Calculated properties

Compound, Symmetry, Case, Theory, Remark, Result, experimental value
β-tellurium trioxide, -, -, DFT (r2SCAN), doubtful: two programs disagree under PBEsol, theoretical bandgap energy 1.94 eV, "band gap = 3.25 eV (VF3-type rhombohedral (phase I, beta-TeO3), powder)"
GaIr₂Zn, "Fm3̄m, #225", lattice parameters set to ZnCo₂Ga values, AM05, without LO-TO splitting, maximum zone-center phonon frequency (no LO-TO splitting) 313 cm⁻¹, -
InPt₅, "P6̄2m, #189", -, DFT (LDA), -, density of states within about 0.2 eV of the Fermi energy 1.058 states/eV per atom, -
Pb₂RhRuBa₂, "P4̄m2, #115", -, hybrid DFT (HSE06), -, single-crystal elastic constant C33 33.48 GPa; single-crystal elastic constant C44 11.08 GPa; VRH Poisson's ratio 0.256; longitudinal wave velocity of the polycrystalline aggregate 2.727 km/s; transverse wave speed cT in a polycrystalline solid 1.563 km/s; Debye temperature (elastic) 166.7 K, -
PdZrBa₂O₆, "Fm3̄m, #225", -, r²SCAN+rVV10, doubtful: it includes the strain energy of another functional's geometry, E_f -2.75 eV atom⁻¹, -
NbLaCa₂O₆, "I4/m, #87", -, MACE-MPA-0 (machine-learned potential), -, E_f -3.04 eV atom⁻¹, -
V₃C₂, "R3̄c, #167", -, MACE-MPA-0 (machine-learned potential), -, modulus of rigidity (Hill average) 117.3 GPa; E_Hill 311.3 GPa; single-crystal elastic constant C11 460.1 GPa; single-crystal elastic constant C12 222.2 GPa; single-crystal elastic constant C13 235.8 GPa; single-crystal elastic constant C33 399.6 GPa, -
W₂Se₃Te, "P6̄m2, #187", -, rVV10, -, bulk elastic modulus 49 GPa, -
ZrTiNb2N4, Pmmm, -, DFT (PBEsol), -, frequency of the lowest Γ-point optical mode (negative values denote imaginary frequencies) 134.9 cm⁻¹, -
Sr₃OSe₂, "P3̄m1, #164", -, DFT (PBEsol), -, E_f -2.19 eV atom⁻¹, -
GaAl2N3, P-3m1, at 4 GPa, hybrid DFT (HSE06), -, theoretical lowest direct band-gap energy E_dir 5.708 eV, "GaAl2N3 (alloy, P63mc): band gap = 4.87 eV (film, optical transmittance and reflectance)"
RbLi2O3, Imm2, -, vdW-DF2, doubtful: the cell and its end members may not have kept one structure, RbO–LiO mixing energy (Immm endmembers as reference) 93.46 meV atom⁻¹, -
MgZn2O3, P3m1, -, DFT (PBEsol), -, E_f -1.89 eV atom⁻¹, -
LiNbRhGa, F-43m, -, MS-B86bl, -, V/N 14.2 Å³/atom, -
Si₃C, "C2/m, #12", -1.5% isotropic strain within the (001) plane, hybrid DFT (HSE06), -, theoretical bandgap energy 0.00 eV, -
Bi3AsSe3Te3, R3m, -, PET-MAD-S 1.6+D3(BJ) (machine-learned potential), -, V/N 30.0 Å³/atom, -